GGA-PBE predicts that Sc2YGa3N6 (Cm) has a lowest optical phonon at the zone centre (negative if imaginary) of -187.8 cm⁻¹. GGA-PBEsol gives lead zirconate titanate 50/50 (Pb2ZrTiO6) (P4mm, tetragonal) a lowest optical phonon at the zone centre (negative if imaginary) of 40.32 cm⁻¹, a mean electronic relative permittivity of 6.542, a long-wavelength refractive index (mean over directions) of 2.558 and a birefringence (extraordinary less ordinary index) of -0.085. Experiment gives PbZr0.5Ti0.5O3 (alloy, P4mm) a refractive index of 2.54 (film, ellipsometry at 633 nm). Experiment gives PbZr0.5Ti0.5O3 (perovskite, P4mm) an electronic permittivity of 5.64 (film, spectroscopic ellipsometry). PET-OMAD-S (machine-learned potential) predicts that Zn4SeTe3 (R3m, rhombohedral) has a lowest optical phonon at the zone centre (negative if imaginary) of 34.20 cm⁻¹. PET-OMat-S (machine-learned potential) gives Cd7ZnS4Te4 (R3m) a lowest optical phonon at the zone centre (negative if imaginary) of 15.39 cm⁻¹. GGA-PBEsol predicts that Al3In (I4/mmm) (-2% biaxial strain in the (001) plane) (remark: doubtful: the k-mesh, or the interpolation on it, may be too coarse) has a lowest optical phonon at the zone centre (negative if imaginary) of 111.7 cm⁻¹. GGA-PBEsol predicts that YAlB2N4 (R3m) has a lowest optical phonon at the zone centre (negative if imaginary) of -64.34 cm⁻¹, a mean electronic relative permittivity of 7.661 and a long-wavelength refractive index (mean over directions) of 2.768. r²SCAN predicts that LuYTa2O8 (C2, monoclinic) has a lowest optical phonon at the zone centre (negative if imaginary) of 107.5 cm⁻¹. PET-OMAD-S (machine-learned potential) gives VRe4 (Fmmm, orthorhombic) a lowest optical phonon at the zone centre (negative if imaginary) of -85.98 cm⁻¹. PET-OMat-S (machine-learned potential) gives cobalt monoselenide (CoSe) (P63/mmc, hexagonal) (at 3 GPa) a lowest optical phonon at the zone centre (negative if imaginary) of 94.88 cm⁻¹. PET-OMat-S (machine-learned potential) predicts that HgZnS2 (R3m, rhombohedral) (+2% biaxial strain in the (0001) plane) has a lowest optical phonon at the zone centre (negative if imaginary) of 41.09 cm⁻¹. SevenNet-l3i5+D3(BJ) (machine-learned potential) predicts that InGa2Sb3 (P63mc, hexagonal) has a lowest optical phonon at the zone centre (negative if imaginary) of 19.54 cm⁻¹. GGA-PBE predicts that TiSiC2 (P3m1, trigonal) (+3.6% biaxial strain in the (0001) plane) has a lowest optical phonon at the zone centre (negative if imaginary) of 61.57 cm⁻¹, a mean electronic relative permittivity of 12.62 and a long-wavelength refractive index (mean over directions) of 3.552. PET-OMat-S (machine-learned potential) predicts that CdMg7S6Te2 (P3m1, trigonal) has a lowest optical phonon at the zone centre (negative if imaginary) of 21.79 cm⁻¹. GGA-PBEsol predicts that InAlN2 (P3m1, trigonal) (+2% biaxial strain in the (11-20) plane, other dimensions held) has a lowest optical phonon at the zone centre (negative if imaginary) of 144.0 cm⁻¹. EAM (force field) gives Fe4Ni (Fmmm, orthorhombic) a lowest optical phonon at the zone centre (negative if imaginary) of 52.22 cm⁻¹. PET-OMat-S (machine-learned potential) gives MnCoNi6 (P4/mmm, tetragonal) a lowest optical phonon at the zone centre (negative if imaginary) of 152.0 cm⁻¹.